DFT (PBE) gives NaBi3O4I2 (Cmcm) a calculated minimum direct band gap of 2.26 eV.

r²SCAN+rVV10 predicts that ordered RuBr2.5Cl6.5 (P1, triclinic) (remark: the magnetic order is undecided) has a magnetic moment per atom of 0.0 Bohr magnetons per atom.

DFT (PBE) predicts that ordered K0.5Na0.5PtTe2 (Cm, monoclinic) has a magnetic moment per atom of 0.0 Bohr magnetons per atom.

hybrid DFT (HSE06) gives AlThF7 (P2_1, monoclinic) a calculated E_gap of 9.4 eV.

DFT (r2SCAN) predicts that CrRuRhSb (F-43m, cubic) has a maximum atomic magnetic moment μ_max of 3.15 μB, a magnetization of 0.77 T, an abs(P(EF)) of 94 % and a min(E_non-FM) − EFM of 99 meV per magnetic atom.

r²SCAN+rVV10 gives La6PdI10 (I4/mmm, tetragonal) a V/N of 35 Å³/atom.

DFT (r2SCAN) gives KGeCl3 (P21/m) a calculated density of 2.49 g/cc, an energy relative to the most stable decomposition products of -41 meV atom⁻¹ and a cohesive energy (E_coh) of 3.22 eV/atom.

DFT (r2SCAN) predicts that Ni4ZnGa (Amm2, orthorhombic) has a heat of formation of -0.2 eV/atom.

DFT (r2SCAN) gives NaBeN (Cmce, orthorhombic) a magnetic moment per atom of 0.0 Bohr magnetons per atom.

r²SCAN+U+rVV10 gives NiPdCl4 (P21/m) a calculated density of 3.79 g/cc.

DFT (r2SCAN) predicts that Y2Ni3Rh (R-3m, rhombohedral) has a shear modulus of elasticity of 46.4 GPa and a Young's modulus E of 125 GPa.

r²SCAN+rVV10 gives CsPt3Bi3 (P-3m1) a shear modulus of elasticity of 19.8 GPa and a Young's modulus E of 49.2 GPa.

r²SCAN+rVV10 gives AgCuSe (Pnma) a V/N of 19 Å³/atom. Measurements on AgCuSe (Pmmn) find a volume of 17.57 Å³/atom (diffraction).

DFT (PBE) predicts that MnP-type cobalt arsenide has a V/N of 13 Å³/atom. When it is measured, the volume is 13.52 Å³/atom (diffraction).

DFT (r2SCAN) predicts that HfIr2Cu (Fm-3m) has a V/N of 15 Å³/atom.

hybrid DFT (HSE06) gives CmBO3 (P2_1/m, monoclinic) a calculated minimum direct band gap of 5.88 eV and a calculated density of 8.36 g/cc.